First-principles data

According to r²SCAN, Be5Co2Fe8Si5 (space group I4/m) has a mass density of 6.41 g/cm^3, an energy relative to competing phases of 60 meV/atom, an energy of cohesion of 4.69 eV atom⁻¹ and a N(EF) of 0.55 per eV per atom.
When LiFeP2O7 (P21) is measured, the volume is 11.60 Å³/atom (diffraction). At the r2SCAN+U level, LiFeP2O7 (space group C2) shows a volume of 10.6 Å³ per atom.
At the GGA-PBE level, WLi2O4 (space group I-42d) (non-spin-polarized) shows a calculated direct band gap of 4.94 eV.
At the r²SCAN level, RbPt3AuSn4 (space group Cm) shows a calculated band gap Eg of 0.00 eV.
Experiment gives FeCl3 (R-3) a density of 2.9 g/cm³ (given as specific gravity). According to r2SCAN+U, FeCl3 (space group C2/m) has a mass density of 2.15 g/cm^3 and an energy relative to competing phases of 77 meV/atom.
Experimentally, NbLiO3 (R3c) has an optical gap of 3.79 eV. According to GGA-PBE, NbLiO3 (space group R-3c) has a calculated band gap Eg of 3.79 eV.
At the r²SCAN level, ordered Cs0.5K0.5O (space group P-62m) shows a volume of 21.4 Å³ per atom.
According to HSE, AuK5O2I2 (space group I4/mmm) has a calculated band gap Eg of 2.68 eV.
Experiment gives CoCsO2 (Cmce) an ordered moment of 2.628 μB (for Co, 300 K, neutron powder diffraction). At the PBE+U level, CoCsO2 (space group P212121) shows a largest atomic magnetic moment of 2.55 Bohr magnetons, a saturation magnetic polarisation Js of 0.00 T and a min(E_non-FM) − EFM of -311 meV per magnetic atom.
According to r2SCAN+rVV10, Sn2Bi2Se2S3 (space group P-3m1) (orbitals: Bi S Se Sn) has an energy of exfoliation of 18.3 meV Å⁻², a Bi s-projected share of the highest occupied states of the isolated monolayer of 3 %, a Bi p contribution to the monolayer valence band maximum of 10 %, a S s-projected share of the highest occupied states of the isolated monolayer of 5 %, a S p contribution to the monolayer valence band maximum of 37 % and a Se s-projected share of the highest occupied states of the isolated monolayer of 1 %.
At the HSE level, Be2ZnN2 (space group R3m) shows a calculated direct band gap of 3.64 eV.
At the r2SCAN+rVV10 level, Ni2BiKO4 (space group P4/mmm) shows a volume of 12.9 Å³ per atom.
In the lab, Bi2O3 (P21/c) shows a cohesive energy of 1735.6 kJ/mol (298 K, enthalpy of atomisation at 298.15 K). In the lab, Bi2O3 (α, P21/c) shows a density of 9.2 g/cm³ (directly measured density). At the r2SCAN+rVV10 level, Bi2O3 (space group P-3m1) shows a mass density of 10.22 g/cm^3 and an energy of cohesion of 3.98 eV atom⁻¹.
At the r2SCAN+U level, CoCrO7P (space group P21) shows a largest atomic magnetic moment of 2.97 Bohr magnetons, a saturation magnetic polarisation Js of 0.00 T and a min(E_non-FM) − EFM of -19 meV per magnetic atom.
According to r²SCAN, InNa5S4 (space group P-421c) has a volume of 24.9 Å³ per atom.
According to r²SCAN, BaLiPO4 (space group P63) has a ΔHf of -2.93 eV atom⁻¹.
At the HSE level, triclinic Mg2B2O5 shows a calculated direct band gap of 7.27 eV.
At the r2SCAN+rVV10 level, Li5PS (space group P63/mmc) shows a ΔHf of -1.08 eV atom⁻¹.
According to a learned potential, on a structure that the potential relaxed and DFT didn't, MoSm6Te2 (space group P-62m) has a volume of the MLFF-optimized structure without DFT optimization of 28.32 Å³ per atom, an E_f (MLIP energy and geometry, not DFT-relaxed) of -0.680 eV atom⁻¹ and a ΔE_MLIP vs. competing phases (MLIP-relaxed, not DFT-relaxed) of 166 meV/atom.
According to r²SCAN, NiMg2La (space group Cmcm) has an elastic shear modulus of 18 GPa and an elastic modulus of 48 GPa.
At the HSE level, Sr3TiO5 (space group P4/mmm) shows a calculated band gap Eg of 3.54 eV.
According to r2SCAN+U, CoCaO3 (space group P21/c) has a calculated band gap Eg of 0.19 eV.
According to r2SCAN+rVV10, EuOBr (space group P4/nmm) has a ΔHf of -2.75 eV atom⁻¹.
At the Slack's formula on r2SCAN's elastic constants level, V3BaS6I2 (space group P321) shows a lattice thermal conductivity estimated with the Slack equation at 300 K of 0.1 W/(m·K).